* anti-CdI2-type silver oxide: r2SCAN+rVV10 atomic volume 13.9 Å^3/atom [measured: Ag2O (Pn-3m): volume 17.98 Å³/atom (diffraction)]
* La2CoAlO6 in R-3, ISPIN = 1: r2SCAN+U atomic volume 10.9 Å^3/atom
* Na3PS4 in I-43m: GW (G0W0 from r2SCAN) theoretical electronic band gap 4.38 eV [measured: Na3PS4 (P-421c): band gap 4.05 eV (powder, UV-vis diffuse reflectance)]
* Ba2PtGa in Amm2: GGA-PBEsol ω_log 6.3 meV, clean-limit London penetration depth 83 nm, intrinsic coherence length ξ0 81 nm, superconducting gap anisotropy on the Fermi surface 33 %, λ × mean-squared phonon energy 62 meV²
* Ca3SbH(BH4)2 in P21: r2SCAN meta-GGA atomic volume 13.3 Å^3/atom
* molybdenum mononitride in P63/mmc: GGA-PBEsol intrinsic resistivity at 300 K 15.3 uOhm cm
* Y2C2HBr in Cm: linear response in r2SCAN electron-phonon interaction constant λ 0.81
* LiPtIn2 in Fm-3m: r2SCAN meta-GGA mean interband contribution to Im ε between 800 and 2500 nm 9.3, average 700–1350 nm optical absorption per particle volume for a small spherical nanoparticle in water 7.8 μm² per μm³, average 400–700 nm optical absorption per particle volume for a small spherical nanoparticle in water 17.7 μm² per μm³
* SrBiI in Imm2: r2SCAN+rVV10 total magnetic moment per atom 0.00 μB per atom
* Pb2InNbO6 in Amm2: HSE06 hybrid DFT total magnetic moment per atom 0.00 μB per atom
* ordered GeI0.5Cl1.5 in Cm: DD-r2SCANH with spin-orbit coupling theoretical electronic band gap 2.27 eV
* NiPdTe2 in R3m: r2SCAN meta-GGA volumetric mass density 7.97 g/cc, E_hull (compound itself excluded from the hull) 89 meV atom⁻¹, cohesive energy of the solid 3.53 eV/atom, D(EF) 0.52 per eV per atom
* SrPdIn4 in Cmcm: r2SCAN meta-GGA total magnetic moment per atom 0.00 μB per atom
* LiMgGa3As4 in P63mc: HSE06+D3 theoretical electronic band gap 1.37 eV
* Mo2SbS2 in P21/m: r2SCAN+rVV10, from the Fermi surface average unscreened plasma frequency 2.69 eV
* TlCuHfSe3 in Cmcm: r2SCAN, of the electrons alone, at long wavelengths linear birefringence 0.469, optical refractive index 3.293
* potassium oxide in Pnma: r2SCAN+rVV10 E_form -1.20 eV/atom [measured: K2O (crIII): formation enthalpy -361.7 kJ/mol (298.15 K)]
* Ag2HgSiSe4 in Pc: r2SCAN+rVV10 me* 0.12 m0
* NaIn2Sn in P4/mmm: r2SCAN meta-GGA smallest unscreened plasma frequency for any polarisation direction 7.56 eV, largest principal plasma frequency 8.52 eV, square root of the Fermi-surface average of v_F² 13.12 10⁵ m/s, resistivity–MFP product 10.8 10⁻¹⁶ Ω m², minimum ρλ over the transport axes 9.6 10⁻¹⁶ Ω m², highest ρλ among the transport axes 11.5 10⁻¹⁶ Ω m²
* CaIn5N2 in P-3m1: r2SCAN+rVV10 largest principal plasma frequency 5.35 eV, largest minus smallest principal plasma frequency 4.14 eV
* NaBP2O7 in Pcca: r2SCAN+rVV10 atomic volume 13.7 Å^3/atom
* SrInAl in Pnma: r2SCAN, from the optical spectrum free-carrier plasma energy 2.57 eV
* KIn(CO3)2 in R-3: r2SCAN meta-GGA atomic volume 13.2 Å^3/atom
* K2SnF6 in P42/mnm: r2SCAN, of the electrons alone, at long wavelengths optical refractive index 1.353, linear birefringence 0.011